Mg3ZnS4 in P3m1
functional: HSE06@PBE
calculated band gap: 4.00 eV

trigonal InGaAlP3 in P3m1, relaxed from P3m1 polymorph 1
functional: HSE06@PBE
calculated band gap: 1.71 eV

Ge4P2BrCl, two-dimensional structure, +6% in-plane uniaxial strain perpendicular to the shortest lattice vector, other dimensions fixed
functional: LDA
calculated band gap: 1.07 eV

rhombohedral GaBO3 in R-3c, lattice parameters set to InBO3 values
functional: HSEsol
calculated band gap: 3.19 eV

MgCdTe2 in P3m1, -1.5% uniaxial strain along [11-20]
functional: PBE0@PBE
calculated band gap: 2.89 eV

orthorhombic Sc3AlB2N6 in Amm2
functional: rev-vdW-DF2
calculated band gap: 0.45 eV

ZrTiSe4 in P-4m2
functional: PBE
remark: doubtful: so small a gap may close between the k-points
calculated band gap: 0.02 eV

hexagonal CsCdBr3 in P63/mmc, -0.5% strain applied along the [0001] axis
functional: PBE0
calculated band gap: 4.67 eV
experiment: unstrained CsCdBr3 (P63/mmc): optical gap 4.1 eV (experimental value quoted from earlier work)

MgCd4Zn3O8 in Pm, -2.4% uniaxial strain along [001]
functional: HSE06@PBE
calculated band gap: 1.82 eV

monoclinic CdZnGa4O8 in C2/m, biaxially strained by +1% in the (001) plane
functional: PBE+D3(BJ)
calculated band gap: 0.66 eV

orthorhombic NaI in Cmmm
functional: GW (G0W0 from PBE)
calculated band gap: 4.32 eV
experiment: NaI (phase not stated): band gap 5.9 eV (single crystal, direct)

BaCdAlSi2 in P3m1
functional: PW91
calculated band gap: 0.00 eV

Hf2Ti2TaN5 in Imm2
functional: vdW-DF
calculated band gap: 0.00 eV

monoclinic TaNbO5 in P21/m, -2.4% strain applied along the [010] axis
functional: HSE06@PBE
calculated band gap: 4.14 eV

tetragonal MgMnTe2 in P-4m2
functional: HSE06
remark: not the ground state
calculated band gap: 2.37 eV

Mg5ZnO6 in P2/m, -3.6% uniaxial strain along [001]
functional: HSE06@PBE
calculated band gap: 5.46 eV